rev-vdW-DF2 gives PbHgTe2 (Amm2) a near-Fermi-level density of states (DOS, window half-width ≈ 0.2 eV) of 0.584 states/eV per atom.
LAK predicts that NbO4Zr (R-3m, no. 166) (under uniaxial strain of -1% in the [0001] direction) has a near-Fermi-level density of states (DOS, window half-width ≈ 0.2 eV) of 1.020 states/eV per atom.
vdW-DF-C09 gives HfNi2Sb (Fm-3m) a near-Fermi-level density of states (DOS, window half-width ≈ 0.2 eV) of 0.348 states/eV per atom and a Fermi-surface average of vF of 6.427 10⁵ m/s.
r²SCAN predicts that Hf5Ta (P-62m, no. 189) has a near-Fermi-level density of states (DOS, window half-width ≈ 0.2 eV) of 1.073 states/eV per atom.
Experiment gives CoNi (alloy, Fm-3m) at ambient pressure an ordered moment of 1.8 μB (for Co, neutron diffuse scattering). LDA predicts that CoNi (Pmma, no. 51) (pressurized to 20 GPa) has a near-Fermi-level density of states (DOS, window half-width ≈ 0.2 eV) of 1.005 states/eV per atom, a Fermi-surface average of vF of 2.669 10⁵ m/s, an electron spin polarization in an energy window around EF of -70.02 %, a maximum local spin moment of 1.585 μB and an orbital contribution to the magnetic moment of the most magnetic element of 0.063 μB.
MGGAC gives Cu2MgY (P6_3/mmc, no. 194) a near-Fermi-level density of states (DOS, window half-width ≈ 0.2 eV) of 0.715 states/eV per atom.
HISS gives GeMg3Sc2 (Pm, no. 6) (keeping the Sc2Pb3Ge lattice) a near-Fermi-level density of states (DOS, window half-width ≈ 0.2 eV) of 0.341 states/eV per atom.
r²SCAN predicts that Au3Sn (I4/mmm, no. 139) has a near-Fermi-level density of states (DOS, window half-width ≈ 0.2 eV) of 0.261 states/eV per atom and a Fermi-surface average of vF of 9.628 10⁵ m/s.
r²SCAN gives hcp ruthenium metal (applied [1-100]–[0001] shear of +2.25%) a near-Fermi-level density of states (DOS, window half-width ≈ 0.2 eV) of 0.790 states/eV per atom, a Fermi-surface average of vF of 6.646 10⁵ m/s, a strain energy of 4.320 meV/atom and a shear stress component of 4.499 GPa.
SG4 predicts that BiMg6NSb (F-43m, no. 216) (ε_biax = +3% in the (001) plane) has a near-Fermi-level density of states (DOS, window half-width ≈ 0.2 eV) of 0.343 states/eV per atom, a strain energy of 3.891 meV/atom and an average in-plane stress (tensile positive) of 1.217 GPa.
r²SCAN gives Sc3Si4Zn2 (C2/m, no. 12) a near-Fermi-level density of states (DOS, window half-width ≈ 0.2 eV) of 0.416 states/eV per atom.
r2SCAN+SOC gives Li3O4Pu (I4/mmm, no. 139) (remark: doubtful) a near-Fermi-level density of states (DOS, window half-width ≈ 0.2 eV) of 0.217 states/eV per atom.
BEEF-vdW predicts that Rh5Pt (Cmmm) has a near-Fermi-level density of states (DOS, window half-width ≈ 0.2 eV) of 1.605 states/eV per atom.
r2SCAN+SOC predicts that CuIrNb2Ti2 (P4/mmm, no. 123) (keeping the Zr2Ti2IrCu lattice) has a near-Fermi-level density of states (DOS, window half-width ≈ 0.2 eV) of 1.065 states/eV per atom.
In the lab, Co2Np (Fd-3m) shows an ordered moment of 0.5 μB (powder, for Np, 5 K, polarized neutron diffraction at 60 kOe). r²SCAN gives Co2Np (Fd-3m, no. 227) (remark: doubtful) a near-Fermi-level density of states (DOS, window half-width ≈ 0.2 eV) of 1.677 states/eV per atom, an electron spin polarization in an energy window around EF of 59.39 % and a maximum local spin moment of 3.348 μB.
HSE06+D3(BJ) predicts that Pt3Se5Te (R3, no. 146) has a near-Fermi-level density of states (DOS, window half-width ≈ 0.2 eV) of 0.123 states/eV per atom.
SOGGA11 gives CoFeSn (P3m1, no. 156) a near-Fermi-level density of states (DOS, window half-width ≈ 0.2 eV) of 0.506 states/eV per atom, an electron spin polarization in an energy window around EF of 10.63 % and a maximum local spin moment of 2.731 μB.
r²SCAN predicts that GeRhSc (P-62m, no. 189) (under uniaxial strain of +0.8% in the [11-20] direction) has a near-Fermi-level density of states (DOS, window half-width ≈ 0.2 eV) of 0.370 states/eV per atom, a strain energy of 0.674 meV/atom and a uniaxial stress σ (positive in tension) of 1.528 GPa.
Experiment gives unstrained CoPt3 (Pm-3m) an ordered moment of 1.64 μB (for Co, polarized neutron diffraction). PBEsol+SOC predicts that L12 CoPt3 (+2% (110) biaxial strain, out-of-plane dimension fixed) has a near-Fermi-level density of states (DOS, window half-width ≈ 0.2 eV) of 1.466 states/eV per atom, a maximum local spin moment of 1.927 μB and a maximum on-site orbital magnetic moment (absolute value) of 0.070 μB.
MS-B86bl predicts that Hg2SSe2Zn (P3m1, no. 156) (pressurized to 1.5 GPa) has a near-Fermi-level density of states (DOS, window half-width ≈ 0.2 eV) of 0.425 states/eV per atom.
HSE06 predicts that TaRh2Al (P4/mmm) (-3% uniaxial strain along [110]) has a near-Fermi-level density of states (DOS, window half-width ≈ 0.2 eV) of 0.362 states/eV per atom, a Fermi-surface average of vF of 7.991 10⁵ m/s, a strain energy of 11.34 meV/atom and a uniaxial stress σ (positive in tension) of -8.232 GPa.
HSE12s+SOC gives AlIrLu (P-62m, no. 189) (ε_biax = -3.6% in the (0001) plane) a near-Fermi-level density of states (DOS, window half-width ≈ 0.2 eV) of 0.568 states/eV per atom and an average in-plane stress (tensile positive) of -4.707 GPa.
AM05 gives Ag2P2Sn (P-3m1, no. 164) a near-Fermi-level density of states (DOS, window half-width ≈ 0.2 eV) of 0.412 states/eV per atom.
r2SCAN+SOC gives In5NAs2Sb2 (R3m) a near-Fermi-level density of states (DOS, window half-width ≈ 0.2 eV) of 0.122 states/eV per atom.
PBEsol predicts that CrO6Pb2W (Fm-3m, no. 225) ([110] axis strained by +1.6%, remaining dimensions unchanged) has a near-Fermi-level density of states (DOS, window half-width ≈ 0.2 eV) of 0.204 states/eV per atom, an electron spin polarization in an energy window around EF of -93.31 %, a maximum local spin moment of 2.321 μB, a strain energy of 2.265 meV/atom and a uniaxial stress σ (positive in tension) of 4.254 GPa.
r²SCAN predicts that AsPbPd5 (P4/mmm, no. 123) (ε_biax = -0.8% in the (001) plane) (remark: doubtful) has a near-Fermi-level density of states (DOS, window half-width ≈ 0.2 eV) of 0.402 states/eV per atom and a strain energy of 1.161 meV/atom.
AM05 predicts that CoNb2Os3 (R-3m, no. 166) has a near-Fermi-level density of states (DOS, window half-width ≈ 0.2 eV) of 1.015 states/eV per atom.
HSE03 gives Zr4SnC2Se (P-6m2) (-1.5% biaxial strain in the (0001) plane) a near-Fermi-level density of states (DOS, window half-width ≈ 0.2 eV) of 0.322 states/eV per atom.
AM05 gives MnRuV4 (P4/mmm, no. 123) a near-Fermi-level density of states (DOS, window half-width ≈ 0.2 eV) of 0.613 states/eV per atom.
r²SCAN predicts that La3RuSn (Pm-3m, no. 221) has a near-Fermi-level density of states (DOS, window half-width ≈ 0.2 eV) of 0.508 states/eV per atom, a polycrystalline shear modulus in the Voigt-Reuss-Hill approximation of 28.24 GPa, a Hill Young's modulus EH of 72.64 GPa, an elastic tensor component C11 of 97.70 GPa, an elastic tensor component C12 of 36.10 GPa and an elastic tensor component C44 of 26.65 GPa.
HSE06 predicts that Fe2O5SrY (P4/mmm, no. 123) has a near-Fermi-level density of states (DOS, window half-width ≈ 0.2 eV) of 0.041 states/eV per atom, an electron spin polarization in an energy window around EF of -100 %, a polycrystalline shear modulus in the Voigt-Reuss-Hill approximation of 73.06 GPa, a Hill Young's modulus EH of 188.3 GPa, an elastic tensor component C11 of 301.1 GPa and an elastic tensor component C12 of 170.8 GPa.
HSE06 gives AuIn2SnBi (P3m1) (+1.5% biaxial strain in the (0001) plane) a near-Fermi-level density of states (DOS, window half-width ≈ 0.2 eV) of 0.367 states/eV per atom.